DFT results

[DFT (r2SCAN)] LaMg4Ge2 (space group P42/mnm): ⟨V_Bader⟩(La) = 25.6 Å3, ⟨V_Bader⟩(Mg) = 8.4 Å3, ⟨V_Bader⟩(Ge) = 43.5 Å3
[DFT (r2SCAN)] Sr₄CuAg₃ (space group Pmm2, no. 25): 400–700 nm absorption cross section per volume of a sphere in water in the small-particle limit = 42 μm²/μm³, 700–1350 nm absorption cross section per volume of a sphere in water in the small-particle limit = 7.5 μm²/μm³
[r2SCAN+rVV10] C6H10GdN3O11P2 (space group C2/c): theoretical minimum direct band gap = 3.77 eV
[DFT (r2SCAN)] Cr5S8 (space group C2/m): 11 component of the elastic stiffness tensor in Voigt notation = 89.6 GPa, 12 component of the elastic stiffness tensor in Voigt notation = 50.2 GPa, 13 component of the elastic stiffness tensor in Voigt notation = 34.2 GPa, 22 component of the elastic stiffness tensor in Voigt notation = 141 GPa, 23 component of the elastic stiffness tensor in Voigt notation = 47.0 GPa, 33 component of the elastic stiffness tensor in Voigt notation = 158 GPa
[DFT (r2SCAN)] Ba₅Sn₃ (space group I4/mcm, no. 140): V/N = 44 A^3/atom; vs expt.: volume = 42.66 Å³/atom (diffraction)
[DFT (r2SCAN)] TbPtSb (space group F-43m, no. 216): electron band mass = 0.08 mₑ
[hybrid DFT (HSE06)] orthorhombic Ba(H₂PO₄)₂: theoretical band gap = 7.6 eV
[r2SCAN+rVV10] Ca₆SbAs₂I₃ (space group C2/m, no. 12), 121Sb Mössbauer spectroscopy: Sb Mössbauer shift δ (w.r.t. InSb) = 1.68 mm/s, e²qQ for Sb = -1.84 mm/s, antimony electric field gradient (Vzz) = 4.19 ×10²¹ V/m², antimony electric field gradient (EFG) asymmetry parameter = 0.03
[r2SCAN+SOC] margarosanite (Ca₂PbSi₃O₉): spin-orbit-induced spin splitting in the valence band = 0.00 meV, coefficient α of the SOC-induced valence-band spin splitting = 0.00 eV Å, spin-splitting energy ΔE (CB) = 0.00 meV, k-linear conduction-band spin-splitting coefficient = 0.00 eV Å
[DFT (r2SCAN)] GaRhS₃ (space group Pnma, no. 62): number of electrons in occupied 4s states per Ga atom = 1.0, centre of gravity of the occupied Ga 4s states with respect to the top of the valence band = -7.55 eV, number of electrons in occupied 4p states per Ga atom = 1.6, number of electrons in occupied 4d states per Rh atom = 7.8, centre of gravity of the occupied Rh 4d states with respect to the top of the valence band = -2.31 eV, number of electrons in occupied 3p states per S atom = 4.5
[r2SCAN+rVV10] Ba₄In₂Te₂Se₅ (space group P4/mbm, no. 127): VB1–VB2 splitting = 0.00 eV
[DFT (r2SCAN)] Ca₂Ag₃ZnGa₄ (space group P-4m2, no. 115): ⟨V_Bader⟩(Ca) = 14.8 Å3, ⟨V_Bader⟩(Ag) = 24.2 Å3, ⟨V_Bader⟩(Zn) = 18.2 Å3, ⟨V_Bader⟩(Ga) = 20.3 Å3
[DFT (r2SCAN)] TbAl2Si2 (space group P-3m1): number of electrons in occupied 5d states per Tb atom = 2.3, occupied Tb 5d band center relative to the Fermi level = -3.06 eV, number of electrons in occupied 3p states per Al atom = 1.9, occupied Al 3p band center relative to the Fermi level = -5.04 eV, number of electrons in occupied 3p states per Si atom = 3.2, occupied Si 3p band center relative to the Fermi level = -3.57 eV
[DFT (r2SCAN)] Sr₃IrGe₃ (space group Cmcm, no. 63): ⟨V_Bader⟩(Sr) = 20.0 Å3, ⟨V_Bader⟩(Ir) = 30.8 Å3, ⟨V_Bader⟩(Ge) = 27.7 Å3
[r2SCAN+U] Li₃Ni(PO₄)₂ (space group C2/m, no. 12): E_f = -2.3 eV/atom
[r2SCAN+rVV10] BaPb₂O₂Te (space group P2₁/m, no. 11): rigidity modulus = 15.8 GPa, E-modulus = 40.6 GPa, Poisson's ratio (μ) = 0.28, crystallographic density Dx = 7.51 g/cm3, inverse volume compressibility = 28.2 GPa, universal anisotropic index = 2.6